Na2GaAlSi2O8 [P21] | r2SCAN meta-GGA | electronic part of the relative permittivity (ε<sub>el</sub>) 2.47 | minimum optical phonon frequency at q = 0 24 cm-1 | max. Gamma-point phonon frequency (incl. LO/TO splitting) 1104 cm-1 | mean wavenumber of the polar vibrational modes 86 cm-1
SnC2O4 [C2/c] | r2SCAN meta-GGA | electronic part of the relative permittivity (ε<sub>el</sub>) 3.38
samarium titanium tantalum oxide SmTiTaO<sub>6</sub> [Pna2<sub>1</sub>] | r2SCAN meta-GGA | electronic part of the relative permittivity (ε<sub>el</sub>) 5.17 | frequency of the lowest-lying optical mode 60 cm-1 | max. Gamma-point phonon frequency (incl. LO/TO splitting) 857 cm-1 | width of the range with a negative dielectric constant within the 770–1250 cm⁻¹ window 0 cm-1
pyrochlore La<sub>2</sub>Zr<sub>2</sub>O<sub>7</sub> | r2SCAN meta-GGA | electronic part of the relative permittivity (ε<sub>el</sub>) 4.46 | minimum optical phonon frequency at q = 0 54 cm-1 | max. Gamma-point phonon frequency (incl. LO/TO splitting) 737 cm-1 | mean wavenumber of the polar vibrational modes 171 cm-1
CaSnP2Se6 [P-1] | r2SCAN meta-GGA | electronic part of the relative permittivity (ε<sub>el</sub>) 8.03 | minimum optical phonon frequency at q = 0 -27 cm-1 | max. Gamma-point phonon frequency (incl. LO/TO splitting) 477 cm-1
lead tantalum fluoride PbTaF<sub>7</sub> [P2<sub>1</sub>/m] | HSE06 hybrid DFT | electronic part of the relative permittivity (ε<sub>el</sub>) 2.65 | minimum optical phonon frequency at q = 0 36 cm-1 | max. Gamma-point phonon frequency (incl. LO/TO splitting) 664 cm-1
RbBe<sub>2</sub>(BO<sub>3</sub>)F<sub>2</sub> [R32] | r2SCAN meta-GGA | electronic part of the relative permittivity (ε<sub>el</sub>) 2.16 | minimum optical phonon frequency at q = 0 76 cm-1 | max. Gamma-point phonon frequency (incl. LO/TO splitting) 1398 cm-1
Bi<sub>2</sub>TaSbO<sub>8</sub> [P-1] | HSE06 hybrid DFT | electronic part of the relative permittivity (ε<sub>el</sub>) 4.78 | minimum optical phonon frequency at q = 0 65 cm-1 | max. Gamma-point phonon frequency (incl. LO/TO splitting) 870 cm-1
beta-Y<sub>2</sub>Si<sub>2</sub>O<sub>7</sub> | r2SCAN meta-GGA | electronic part of the relative permittivity (ε<sub>el</sub>) 3.06 | minimum optical phonon frequency at q = 0 111 cm-1 | max. Gamma-point phonon frequency (incl. LO/TO splitting) 1146 cm-1
arsenopyrite-type RuSbTe [P21/c] | r2SCAN meta-GGA | electronic part of the relative permittivity (ε<sub>el</sub>) 20.16 | frequency of the lowest-lying optical mode 83 cm-1 | max. Gamma-point phonon frequency (incl. LO/TO splitting) 274 cm-1 | greatest of the three principal refractive indices 4.59 | average transverse effective charge of ruthenium -6.35 e
Al(N<sub>3</sub>)Cl<sub>2</sub> [C2/m] | r2SCAN meta-GGA | electronic part of the relative permittivity (ε<sub>el</sub>) 2.82
Li2Si5O11 [Aem2] | r2SCAN meta-GGA | electronic part of the relative permittivity (ε<sub>el</sub>) 2.35
KLi(NO3)2 [P-4] | r2SCAN meta-GGA | electronic part of the relative permittivity (ε<sub>el</sub>) 2.06 | minimum optical phonon frequency at q = 0 36 cm-1 | max. Gamma-point phonon frequency (incl. LO/TO splitting) 1516 cm-1
rubidium niobium oxide RbNbO<sub>3</sub> [R3m] | r2SCAN meta-GGA | electronic part of the relative permittivity (ε<sub>el</sub>) 4.68 | minimum optical phonon frequency at q = 0 164 cm-1 | max. Gamma-point phonon frequency (incl. LO/TO splitting) 782 cm-1 | mean wavenumber of the polar vibrational modes 318 cm-1
LiSbF<sub>6</sub> [R-3] | r2SCAN meta-GGA | electronic part of the relative permittivity (ε<sub>el</sub>) 2.03 | frequency of the lowest-lying optical mode 103 cm-1 | max. Gamma-point phonon frequency (incl. LO/TO splitting) 700 cm-1 | ν(Li) for oscillation in unison with its own images 336 cm-1
h-BN [P6<sub>3</sub>/mmc] | r2SCAN meta-GGA | electronic part of the relative permittivity (ε<sub>el</sub>) 3.88 [measured: electronic permittivity = 4.95 (hexagonal (hBN), in the basal plane, optical measurements)]